HSE06+D3 run on GaZnAgCs3Sb3 [No. 190] finished: theoretical least direct gap = 1.05 eV, density = 5.31 g/cm³, energy above competing phases = 13 meV/atom
hybrid DFT (HSE06) run on AlCoO3 [No. 161] finished: theoretical least direct gap = 3.89 eV
HSEsol run on MgTe2 [Pnnm] finished: theoretical least direct gap = 1.42 eV, theoretical band gap with spin-orbit coupling = 1.39 eV, density = 5.26 g/cm³, energy above competing phases = 47 meV/atom
hybrid DFT (HSE06) run on OF8S [No. 2] finished: theoretical least direct gap = 6.38 eV
HSEsol run on LiBe2GaTe4 [I-42m] finished: theoretical least direct gap = 2.73 eV, density = 5.04 g/cm³, energy above competing phases = 34 meV/atom
r²SCAN+rVV10 run on SnSe (tin selenide) [No. 166] finished: theoretical least direct gap = 0.16 eV; vs experimental value: SnSe (orthorhombic layered Pmcn, Pnma): smallest direct gap = 1.05 eV (300 K, polarised white-light reflection/transmission)
hybrid DFT (HSE06) run on Al2Ca3Sb4 [No. 58] finished: theoretical least direct gap = 0.59 eV, density = 4.17 g/cm³, energy above competing phases = 11 meV/atom
r²SCAN+rVV10 run on Sr2WO6 [No. 14] finished: theoretical least direct gap = 2.92 eV